At the PBE0@PBE level, NaSbF<sub>6</sub> in Fm-3m (uniaxial [110] strain of -0.8%) shows a calculated E<sub>g</sub>^dir of 8.222 eV.
According to PBE+D3(BJ), HfSn2S6 in C2/m has a calculated E<sub>g</sub>^dir of 0.929 eV.
At the PBE+D3 level, the sodium silver chloride Na<sub>3</sub>Ag<sub>2</sub>Cl<sub>5</sub> in C2/m (uniaxial [001] strain of +0.75%) shows a calculated E<sub>g</sub>^dir of 2.693 eV.
At the PBE+D3(BJ) level, WZ InP shows a calculated E<sub>g</sub>^dir of 0.684 eV. In experiments on InP (P63mc), the band gap is 1.42 eV (nanostructure, 300 K, photoluminescence).
At the PBE level, the lithium niobium oxide LiNbO<sub>3</sub> in P4mm shows a calculated E<sub>g</sub>^dir of 2.701 eV. Experiment gives LiNbO3 (R3c) a smallest direct gap of 3.8 eV (single crystal, optical absorption).
According to PBE+D3(BJ), Zn<sub>2</sub>NCl in R3m (+1% (0001) biaxial strain) (remark: doubtful: the gap is so narrow that the bands may be crossed or inverted) has a calculated E<sub>g</sub>^dir of 0.053 eV. Measurements on unstrained Zn2NCl (Pna21) find a band gap of 3.21 eV.
At the HSE06@PBE level, KIF<sub>4</sub> in I4/mcm shows a calculated E<sub>g</sub>^dir of 4.452 eV.
At the PBEsol level, the cadmium zinc telluride CdZnTe<sub>2</sub> in P-4m2 shows a calculated E<sub>g</sub>^dir of 0.858 eV.
At the r2SCAN level, Ga<sub>6</sub>P<sub>3</sub>As<sub>2</sub>Sb in P1 shows a calculated E<sub>g</sub>^dir of 0.767 eV.
At the HSE06@PBE level, Si<sub>5</sub>GeN<sub>8</sub> in Pm (+4.5% (001) biaxial strain) shows a calculated E<sub>g</sub>^dir of 4.896 eV.
At the HSEsol level, the calcium titanium oxide CaTiO<sub>3</sub> in P4mm shows a calculated E<sub>g</sub>^dir of 4.545 eV. As measured, CaTiO3 (orthorhombic perovskite, Pnma) has a smallest direct gap of 3.5 eV (Gamma-Gamma, approximate).
At the GW (G₀W₀@PBE) level, the magnesium zinc oxide MgZnO<sub>2</sub> in P-4m2 (+1% (001) biaxial strain) shows a calculated E<sub>g</sub>^dir of 3.564 eV. Measurements on MgZnO2 (alloy, P63mc) find a band gap of 4.5 eV (film).
At the HSE06@PBE level, GaS in R-3m (-1% uniaxial strain along [1-100]) shows a calculated E<sub>g</sub>^dir of 2.337 eV. Experimentally, GaS (3-layer polytype, R-3m) has a band gap of 2.55 eV (film, room-temperature photoluminescence).
According to PBE, AlGaBP<sub>3</sub> in C222<sub>1</sub> has a calculated E<sub>g</sub>^dir of 1.397 eV.
According to HSE06@PBE, the hafnium zirconium oxide HfZrO<sub>4</sub> in P-4m2 (-2.25% (001) biaxial strain) has a calculated E<sub>g</sub>^dir of 6.466 eV.
At the PBE+D3(BJ) level, the cadmium indium selenide CdIn<sub>2</sub>Se<sub>4</sub> in I-42m (P = 3 GPa) shows a calculated E<sub>g</sub>^dir of 0.716 eV. As measured, CdIn2Se4 (α, P-42m) at ambient pressure has a smallest direct gap of 1.73 eV (absorption edge).
According to HSE06, PbSb2S2Te2 in R-3m has a calculated E<sub>g</sub>^dir of 0.461 eV.
According to HSE06@PBE, a two-dimensional (2D) nanosheet of bismuth indium selenide BiInSe<sub>3</sub> (uniaxially strained in-plane by +1.2%, normal to a shortest lattice vector) has a calculated E<sub>g</sub>^dir of 1.154 eV.
According to HSE03, Ti2N2O in Cmc21 (+1% uniaxial strain along [100]) has a calculated E<sub>g</sub>^dir of 3.075 eV.
According to HSE06@PBE, Ga<sub>4</sub>Se<sub>3</sub>S in Cm has a calculated E<sub>g</sub>^dir of 1.898 eV.
At the HSE06@PBE level, the lanthanum niobium selenide LaNbSe<sub>4</sub> in I4<sub>1</sub>/a shows a calculated E<sub>g</sub>^dir of 1.791 eV.
According to HSE06@PBE, Sn<sub>2</sub>OH<sub>2</sub> in C2/m ((010) biaxial strain, ε<sub>∥</sub> = +1.5%, ε<sub>⊥</sub> = 0) has a calculated E<sub>g</sub>^dir of 0.795 eV.
At the HSE06@PBE level, a sheet of SnO shows a calculated E<sub>g</sub>^dir of 3.602 eV.
At the HSE06 level, the lead tin sulfide Pb<sub>4</sub>SnS<sub>5</sub> in I4/mmm (at the lattice parameters of Pb<sub>4</sub>SnSe<sub>5</sub>) shows a calculated E<sub>g</sub>^dir of 0.714 eV.